Calculated properties

r²SCAN run on V3Co2P (#227) finished: density = 7.01 g/cm³, energy above competing phases = 143 meV/atom, cohesive energy = 4.84 eV/atom, states at Fermi level = 0.51 per eV per atom
r²SCAN run on KCuTi2Se4 (#166) finished: magnetic moment = 0.0 μB/atom
r²SCAN run on KTeF5 (#57) finished: calculated least direct gap = 6.06 eV
r²SCAN+U run on InCr(BO3)2 (#148) finished: volume = 10 Å³/atom
r²SCAN run on RbY2Cl7 (#12), no spin finished: calculated least direct gap = 4.56 eV
r²SCAN+U run on Ba3Fe2O7 (#139) (remark: the magnetic order is undecided) finished: largest atomic moment = 3.52 μB, magnetisation = 0.56 T, size of the spin polarisation at Fermi level = 100 %, lead of parallel spins over the best other order = 1 meV per magnetic atom
r²SCAN run on YCo6 (#58) finished: density = 7.81 g/cm³, energy above competing phases = 29 meV/atom, cohesive energy = 4.70 eV/atom, states at Fermi level = 0.46 per eV per atom
r²SCAN+rVV10 run on CsAlTe2 (#15) finished: density = 4.31 g/cm³, energy above competing phases = -94 meV/atom, cohesive energy = 3.38 eV/atom
a study of an altermagnet's splitting in HSE06 (with r²SCAN+rVV10's k-mesh correction) run on LiFeCl4 (#112) finished: mean altermagnetic splitting in HSE06 = 0.065 eV
PBE run on Mg2MnCo3 (#194) finished: magnetic moment = 0.0 μB/atom
PBE run on B2 IrAl (Pm-3m) finished: formation energy = -0.9 eV/atom [expt.: formation enthalpy = -185 kJ/mol, or -0.961 eV per atom (give or take 0.018, by direct synthesis calorimetry)]
r²SCAN+rVV10 run on Sr2MgS3 (#164) finished: density = 3.45 g/cm³, energy above competing phases = 69 meV/atom, cohesive energy = 4.65 eV/atom